First-principles data

BaCu2TiS3Se (P1) / AM05 / computed smallest direct gap: 0.875 eV
CaYLiS3 (C2/m, monoclinic) / HSE06 / computed smallest direct gap: 2.722 eV
HfSnS4 (P3m1, trigonal), under biaxial strain of -1.5% in the (0001) plane / HSE06+D3(BJ) / computed smallest direct gap: 2.564 eV
SrLaAsS (R3m, rhombohedral), +3.6% shear deformation between [11-20] and [0001] / HSE06 / computed smallest direct gap: 1.624 eV
InCuHfSe3 (Cmcm, orthorhombic) / HSE06 / computed smallest direct gap: 0.706 eV
InAl3SbAs3 (P3m1, trigonal), under biaxial strain of +3% in the (10-10) plane / HSE06 / computed smallest direct gap: 0.707 eV / energy relative to the unstrained cell: 18.73 meV/atom / mean in-plane stress, positive in tension: 3.746 GPa
ScInN2 (Pmma, orthorhombic) / HSE06 / computed smallest direct gap: 2.146 eV
Al4TeSeS2 (R3m), at 1 GPa / HSE06+D3(BJ) / computed smallest direct gap: 2.062 eV
S (P3221, trigonal), +1.2% shear deformation between [1-100] and [11-20] / mBJ / computed smallest direct gap: 3.242 eV
Sc3In2Al2N7 (R-3m, rhombohedral), under biaxial strain of +2% in the (0001) plane / PBE0 / computed smallest direct gap: 3.154 eV / energy relative to the unstrained cell: 13.63 meV/atom / mean in-plane stress, positive in tension: 9.821 GPa
H2InBr5 (P1, triclinic) / M11 / computed smallest direct gap: 8.851 eV
CaInO2I (C2/m, monoclinic) / HSE06 / computed smallest direct gap: 3.046 eV
BN (P-6m2, hexagonal) / DD-RSH-CAM / computed smallest direct gap: 7.176 eV [experiment: BN (hexagonal (layered), P63/mmc): smallest direct gap = 6.42 eV (film, 300 K, photocurrent excitation spectroscopy)]
Fr2AsCl5 (I4mm, tetragonal) / HSE06 / computed smallest direct gap: 4.349 eV
ZrOHI (R-3m) / B1WC / computed smallest direct gap: 3.235 eV
Li2H6PtO6 (P-3, trigonal) / rev-vdW-DF2 / computed smallest direct gap: 2.799 eV
In3AlP3As (Cm, monoclinic), same cell size and shape as In3AlP3Sb / HSE06 / computed smallest direct gap: 1.191 eV
AgTlTe (P4/nmm, tetragonal) / mBJ / computed smallest direct gap: 1.537 eV
ZrSi2C3 (Imm2), -2.4% biaxial strain in the (100) plane / PBEsol (remark: doubtful: the gap is so narrow that the bands may be crossed or inverted) / computed smallest direct gap: 0.108 eV
GaAl6P4As3 (R3m, rhombohedral), +2% biaxial strain parallel to (11-20), zero out-of-plane strain / PBEsol / computed smallest direct gap: 1.333 eV
Rb4Ta3NbO12 (Im-3m, cubic), same cell size and shape as K4Ta3NbO12 / HISS / computed smallest direct gap: 4.080 eV
NaAgGa2S4 (I-42m) / PBE0 / computed smallest direct gap: 3.099 eV
GaAl2N3 (Imm2), at 20 GPa / DD-PBE0 / computed smallest direct gap: 5.234 eV [experiment: GaAl2N3 (alloy, P63mc): band gap = 4.87 eV (film, optical transmittance and reflectance)]
cubic BAs, +1.8% shear deformation between [110] and [001] / GFN1-xTB (tight binding) / computed smallest direct gap: 3.243 eV [experiment: unstrained BAs (F-43m): smallest direct gap = 4.12 eV (298 K, ellipsometry)]